{"compound": "Ca3MgAg2", "space_group": "P4/mmm", "method": "DFT-LDA", "remark": "doubtful: it includes the strain energy of another functional's geometry", "formation energy [eV per atom]": -0.22}
{"compound": "HfSiO4", "space_group": "I41/amd", "method": "GGA-PBEsol", "formation energy [eV per atom]": -3.32, "lab value": "formation enthalpy = -2050 kJ/mol, or -3.542 eV/atom (powder, 298 K, drop solution calorimetry)"}
{"compound": "cadmium thiogallate (CdGa2S4)", "method": "MACE-MPA-0 (machine-learned potential)", "formation energy [eV per atom]": -0.70}
{"compound": "intermetallic Cr5Ru3", "space_group": "No. 123", "method": "DFT-LDA", "formation energy [eV per atom]": 0.15}
{"compound": "NbZrCGe", "space_group": "P-6m2", "method": "r²SCAN", "formation energy [eV per atom]": -0.77}
{"compound": "intermetallic SrPtAl2", "space_group": "No. 166", "method": "r2SCAN+SOC", "remark": "doubtful: it includes the strain energy of another functional's geometry", "formation energy [eV per atom]": -0.80}
{"compound": "BiAlPAs", "space_group": "No. 9", "method": "HSE", "formation energy [eV per atom]": -0.16}
{"compound": "HfSn2GeO8", "space_group": "No. 35", "method": "optPBE-vdW", "formation energy [eV per atom]": -2.26}